Simulation summary

Crystal & Symmetry & Theory & Result & lab value \\
\hline
Nb₂AgSe₂S₄ & C2/m & r2SCAN+rVV10 & normalized first moment of the occupied S 3p projected density of states about EF -3.37 eV & - \\
Ti₃PtSr₄O₁₂ & P4/m & hybrid DFT (HSE06) & calculated band gap with SOC 2.66 eV & - \\
NiCsI₃ & P6₃/mmc & r2SCAN+U+rVV10 & rigidity modulus 7.3 GPa; Young's modulus E 19.2 GPa; Poisson's ratio 0.31; D_calc 5.14 g/cc; incompressibility K 16.9 GPa; universal elastic anisotropy (AU) 2.9 & - \\
Au₂La₆S & P2₁/c & DFT (r2SCAN) & number of electrons in occupied 3p states per S atom 4.4; normalized first moment of the occupied S 3p projected density of states about EF -4.54 eV & - \\
Ga₂Pd₃Sr₃ & Cmcm & DFT (r2SCAN) & mean Bader charge on strontium atoms 1.31 e; mean Bader charge on palladium atoms -1.23 e; mean Bader charge on gallium atoms -0.11 e & - \\
Ga₂Pt₂PdY & P3̄m1 & DFT (r2SCAN) & number of electrons in occupied 4s states per Ga atom 1.2; normalized first moment of the occupied Ga 4s projected density of states about EF -7.14 eV; number of electrons in occupied 4p states per Ga atom 2.2; normalized first moment of the occupied Ga 4p projected density of states about EF -3.76 eV & - \\
TaS2 & R-3m & r2SCAN+rVV10 & unscreened free-carrier plasma energy ħω_p 4.70 eV; lowest unscreened intraband plasma energy over electric-field directions 1.42 eV; lowest plasmon frequency 21.69 eV; interband absorption edge 0.88 eV; plasmonic quality factor −ε1/ε2 at 633 nm 0.19; solar-weighted absorptance of an optically thick sample 55 % & TaS2 (P63/mmc): plasma energy = 2.98 eV (roughly, in the basal plane, from the integrated optical conductivity, on a single crystal) \\
PaOTe & P4/nmm & r2SCAN+rVV10 & average Bader volume of Pa 18.9 Å^3; average Bader volume of O 11.2 Å^3; average Bader volume of Te 35.2 Å^3 & - \\
Cr₂W₃ & P4/mmm & DFT (r2SCAN) & unscreened free-carrier plasma energy ħω_p 5.05 eV; lowest unscreened intraband plasma energy over electric-field directions 4.70 eV; solar-weighted absorptance of an optically thick sample 37 %; fraction of daylight transmitted by a 10-nm-thick film 14 %; hyperbolic window width 0.00 eV; average interband ε₂ between 800 and 2500 nm 51 & - \\
Al₇Cu₂Y₃ & R3̄m & DFT (r2SCAN) & worst-axis resistivity scaling figure of merit ρ0 × λ 23.6 ×10⁻¹⁶ Ω m² & - \\
Sr₅Ba₂B₄S₁₃ & C2/c & DFT (r2SCAN) & E_hull 0.0 meV/atom; atomisation energy per atom 4.88 eV atom⁻¹; D_calc 3.39 g/cc & - \\
Bi₄Sr₈OF₂ & I4/mmm & r2SCAN+rVV10 & in-plane (ab) hole effective mass 0.29 m₀; c-axis hole mass mh,c 8.8 m₀ & - \\